PET-OMAD-S (machine-learned potential) run on fcc elemental rhodium finished: volume = 13.5 Å³ per atom [experiment: volume 13.75 Å³/atom (diffraction)]
DFT-PBEsol run on Ti3ZrSi3Ge [Pm], (001)-plane biaxial strain: -1.2% finished: volume = 15.3 Å³ per atom
MACE-MPA-0 (machine-learned potential) run on ScYAl2O6 [P-3m1], at 5 GPa finished: volume = 11.0 Å³ per atom
DFT-PBEsol run on AlScN2 [P3m1], at 15 GPa finished: volume = 10.8 Å³ per atom
PET-OMAD-S (machine-learned potential) run on Ta (elemental tantalum) [Im-3m], (001)-plane biaxial strain: +0.5% finished: volume = 17.7 Å³ per atom [experiment: unstrained Ta (Im-3m): volume 18.06 Å³/atom (diffraction)]
MACE-MPA-0 (machine-learned potential) run on VHf2TiSi4 [Pmmm] finished: volume = 15.5 Å³ per atom
DFT-PBEsol run on VSiC2 [P3m1], +0.8% biaxial strain in the (0001) plane finished: volume = 10.9 Å³ per atom
r2SCAN+D3(BJ) run on Ga2TeSe [R3m] finished: volume = 27.3 Å³ per atom